crystal  symmetry  case  method  remark  result  experimental value
R-phase bismuth iron oxide  -  +1% equibiaxial strain in (11-20)  WC  -  net magnetic moment μ 0.00 Bohr magnetons per atom  BiFeO3 (perovskite): saturation moment per atom = 0.01 μB (in a saturating field, 5 K, weak ferromagnetism of canted antiferromagnet, epitaxial film, SQUID magnetometry)
SrReTeO6  P312  -  MS-PBEl  -  calculated energy band gap 0.00 eV  -
La2PdCdSb2O2  P-4m2  on the lattice of La2PdZnSb2O2  PBEsol  -  density of states within about 0.2 eV of the Fermi energy 0.307 states/eV per atom  -
Pt4Co2Fe3Mn  Pmm2, No. 25  in the MnFe3Co2Ni4 lattice  HSE06  -  net magnetic moment μ 1.87 Bohr magnetons per atom  -
lead ferrotantalate (Pb2FeTaO6)  P4/mmm, No. 123  -1.2% equibiaxial strain in (110)  r2SCAN  not the ground state  density of states within about 0.2 eV of the Fermi energy 0.102 states/eV per atom; spin polarization near the Fermi level -59.58 %; maximum local spin moment 4.075 μ_B; E_strain 3.919 meV per atom; mean in-plane stress σ∥ (positive = tensile) -3.859 GPa  unstrained Pb2FeTaO6 (alloy, R3m): ordered moment = 3.08 μB (for Fe, 10 K, neutron powder diffraction)
Ti3C2O  C2/m, No. 12  -  r2SCAN  -  bulk elastic modulus 249 GPa  -
potassium cyanide (KCN)  R3m, No. 160  under 5 GPa  BLYP  -  volume per atom 17.4 A^3/atom  -
V5Ru  P4/mmm  -  RPA@r2SCAN  -  formation energy -0.21 eV per atom  -
Ti4Sn3SrO12  Amm2, No. 38  -  r2SCAN  -  length of lattice vector a 7.631 Å; cell parameter along the b axis 7.593 Å; unit cell dimension c 9.207 Å; volumetric mass density 5.150 g/cc; mean nearest-neighbor separation 1.960 Å; minimum first-shell distance around Sn 2.266 Å  -
AlZn2NaSe4  I-42m, No. 121  -  vdW-DF  doubtful  hole eff. mass (directional harmonic avg.) 0.401 m0  -
ordered Hf0.25Zr0.75Si2  P-1, No. 2  -  PET-MAD-S 1.6 (machine-learned potential)  -  formation energy -0.64 eV per atom  -
ordered Sr0.5Ca0.5Ag2GeS4  P222, No. 16  -  r2SCAN  -  calculated energy band gap 0.73 eV  -
disodium selenide (Na2Se)  P63/mmc, No. 194  -  HSE06  -  calculated smallest direct gap 2.047 eV  -
AlPdMg2  P63/mmc, No. 194  -  EAM (force field)  -  c44 18.89 GPa; isotropic Poisson ratio (VRH) 0.367; isotropic aggregate VP 4.760 km s⁻¹; speed of sound (shear waves, polycrystal) 2.183 km s⁻¹; Debye characteristic temperature from elastic data 269.5 K  -
ZnPt4Fe  P4/mmm, No. 123  -3% equibiaxial strain in (001)  PBEsol  -  volume per atom 13.8 A^3/atom  -
TaWN  P4/nmm  -  MACE-MPA-0 (machine-learned potential)  -  Hill-averaged shear modulus GH 98.71 GPa; Young's modulus (Voigt–Reuss–Hill average) 268.3 GPa; c11 451.4 GPa; c12 300.6 GPa; c13 241.6 GPa; c33 403.7 GPa  -
Ni2Pt  P-3m1, No. 164  -  RPA@PBEsol  doubtful: it includes the strain energy of another functional's geometry  formation energy -0.04 eV per atom  -
Pd6Co2FeMn  P21/m, No. 11  in the MnFeCo2Ni6 lattice  HSE06  -  net magnetic moment μ 1.30 Bohr magnetons per atom  -
SnPbMgTe3  P3m1, No. 156  -  BEEF-vdW  -  volume per atom 32.6 A^3/atom  -
O3-ScNaO2  R-3m, No. 166  -  HSE06  doubtful: two programs disagree under PBEsol  calculated energy band gap 5.84 eV  -
C4H10F4GeS2  P21/c, No. 14  under 4.5 GPa  r2SCAN+rVV10  -  calculated energy band gap 5.05 eV  -
magnesium hafnate (MgHfO3)  P4mm, No. 99  -  MACE-MPA-0 (machine-learned potential)  doubtful: it relaxed to a cell whose proportions differ from the given one's by over 8%  volume per atom 14.8 A^3/atom  -
CuCsF6  R-3, No. 148  +1% equibiaxial strain in (10-10)  r2SCAN  doubtful  CBM effective mass 3.66 m0  -
AgCaTeF  P4/nmm, No. 129  +1% strain applied along the [001] axis  PET-MAD-S 1.6 (machine-learned potential)  -  volume per atom 21.0 A^3/atom  -
CoTa7  I4/mmm, No. 139  -  PET-OMat-S (machine-learned potential)  -  bulk elastic modulus 189 GPa  -
Ru2ScZr2Mg  P4mm, No. 99  -  r2SCAN  -  volumetric mass density 6.621 g/cc; mean nearest-neighbor separation 2.852 Å  -
Zn3Cd3SSe5  P3m1, No. 156  -  HSE06  -  calculated smallest direct gap 1.666 eV; hole eff. mass (directional harmonic avg.) 0.402 m0  -
WV2S2Se4  P3m1  -  LDA  doubtful: it includes the strain energy of another functional's geometry  formation energy -0.81 eV per atom  -
samarium oxide chloride (SmOCl)  R-3m, No. 166  -  PBEsol  -  formation energy -2.84 eV per atom  SmOCl (P4/nmm): formation enthalpy = -994.9 kJ/mol (powder, average of published experimental values)
CoMg3O6  R-3, No. 148  -  r2SCAN  -  formation energy -1.98 eV per atom  -
TlIBr6  R-3m, No. 166  -  PBEsol  doubtful  hole eff. mass (directional harmonic avg.) 1.091 m0  -
In2AgSb  P4/mmm, No. 123  -  MACE-MPA-0 (machine-learned potential)  without LO-TO splitting  highest phonon wavenumber at q = 0 (without LO–TO splitting) 126 cm^-1  -